First-principles data

Sr4As2O (I4mm); DFT-HSE06 (remark: doubtful: it includes the strain energy of another functional's geometry); formation energy per atom -1.74 eV per atom
MgFePd6 (I4mm); BEEF-vdW; magnetic moment 0.57 Bohr magnetons per atom
Ca2ScAsO6 (Fm-3m); DFT-r2SCAN; effective mass of electrons 0.54 m0
Ru2FeNiAl4 (P4mm); LAK (remark: doubtful: it includes the strain energy of another functional's geometry); formation energy per atom -0.56 eV per atom
Pb2Lu2O5 (P4/mmm), on the lattice of Ba2Lu2O5; MACE-MPA-0 (machine-learned potential); c11 -3.99 GPa; c12 228.0 GPa; c13 42.49 GPa; c33 98.19 GPa; c44 21.52 GPa
Ru5Mo3 (P4/mmm); SevenNet-l3i5 (machine-learned potential); minimum optical phonon frequency ω_min at the Γ point (imaginary modes negative) 75.64 1/cm
PtLi (Pmmn); PBEsol+SOC; near-Fermi-level density of states (DOS, window half-width ≈ 0.2 eV) 0.559 states/eV per atom
Al4InP2Sb3 (Imm2), uniaxial [001] strain of +1.5%, laterally clamped; r²SCAN+rVV10; computed minimum direct energy gap 1.054 eV
Ge3SiC4 (P-6m2), uniaxial strain ε = +1% along [11-20]; r²SCAN+rVV10; lattice parameter along the a axis 3.184 angstrom; c-axis lattice parameter 13.76 angstrom; mass density 4.017 g/cm³; mean NN distance 1.840 angstrom; min. Si–1NN distance 1.837 angstrom; maximum distance from Si to its first-shell neighbors 1.848 angstrom
Be4RuGe (F-43m); optPBE-vdW; minimum optical phonon frequency ω_min at the Γ point (imaginary modes negative) 175.8 1/cm
Ag5PO4F2 (Amm2), +1.5% uniaxial strain along [100]; DFT-HSE06; maximum distance from F to its first-shell neighbors 2.640 angstrom; average transverse strain -0.694 %
HfSi3Se8 (C2/m); DFT-r2SCAN; volume 21.9 Å³/atom
AgGaSe2 (Aem2); DFT-r2SCAN; formation energy per atom -0.49 eV per atom [measured: AgGaSe2 (I-42d): formation enthalpy = -239.4 kJ/mol, or -0.6203 eV/atom (298 K, EMF)]
MgSn2O3 (P3m1); DFT-PBEsol; volume 17.2 Å³/atom
CdFe2O4 (Imma); vdW-DF-cx (remark: doubtful: it includes the strain energy of another functional's geometry); formation energy per atom -1.30 eV per atom [measured: CdFe2O4 (Fd-3m): formation enthalpy = -1069.8 kJ/mol]
TiCo2Sn (P4/mmm), -1% biaxial strain in the (001) plane; DFT-r2SCAN; near-Fermi-level density of states (DOS, window half-width ≈ 0.2 eV) 0.199 states/eV per atom; mean magnitude of the group velocity on the Fermi surface 5.601 10⁵ m/s; DOS spin polarization near E_F 79.59 %; largest atomic spin magnetic moment 1.274 μB; strain-induced change in total energy 2.593 meV/atom; ⟨σ_∥⟩ (tension positive) -2.959 GPa [measured: unstrained TiCo2Sn (Fm-3m): ordered moment = 1.03 μB (for Co, Moment per Co)]
Sc3Ag3VSe8 (R-3m); DFT-PBEsol; lattice parameter along the a axis 7.537 angstrom; c-axis lattice parameter 19.88 angstrom; mass density 5.814 g/cm³; mean NN distance 2.641 angstrom
cubic SrTiO3 (Pm-3m); DFT-PBEsol; E − E(P4mm) 0.09 meV/atom
AlIrLi2 (I4/mmm); DFT (LDA); computed bandgap 0.00 eV
CoNi5 (P4/mmm), under biaxial strain of +1% in the (001) plane; optB86b-vdW; magnetic moment 0.77 Bohr magnetons per atom
MgWSe4 (P2/c); DFT-r2SCAN; average Se-site bond length (first coordination sphere) 2.552 angstrom
Zr3IrCoNiAl3 (P-62c); r²SCAN+rVV10 (remark: doubtful: it includes the strain energy of another functional's geometry); formation energy per atom -0.75 eV per atom
CdHgSSe (P3m1); DFT-PBEsol; formation energy per atom -0.37 eV per atom
K2CdTiO4 (I-4), +2.25% shear strain between [001] and [110]; vdW-DF-C09 (remark: doubtful); m_h* (harmonic average over directions) 5.451 m0
Rh5Pt (Cmmm); DFT-r2SCAN; volume 14.0 Å³/atom
C4H6Cl10Si4 (P-1), P = 8 GPa; r²SCAN+rVV10; computed bandgap 5.15 eV
C8H8O2Te2 (P-1); HSE06+D3; volume 12.4 Å³/atom
Rh4Ni3 (Cm); v2-sregTM; near-Fermi-level density of states (DOS, window half-width ≈ 0.2 eV) 1.295 states/eV per atom; DOS spin polarization near E_F -14.93 %; largest atomic spin magnetic moment 0.736 μB
TlPbI3 (Cmcm), under biaxial strain of +2.4% in the (001) plane; PET-MAD-S 1.6 (machine-learned potential); volume 43.4 Å³/atom [measured: unstrained TlPbI3 (Cmcm): volume = 40.81 Å³/atom (diffraction)]
pyrite-type RuO2; PBEsol+DMFT; maximum dynamically screened moment of a d shell in the paramagnetic state 0.530 μB; maximum short-time (τ = 0) d-shell moment 1.679 μB; quasiparticle mass renormalization 1.674
MgMn3Se2Te2 (P3m1), on the lattice of MgZn3Se2Te2; DFT-r2SCAN; magnetic moment 1.88 Bohr magnetons per atom
Pb2NbIrO6 (Fm-3m); DFT-PBEsol (remark: doubtful); m_h* (harmonic average over directions) 1.525 m0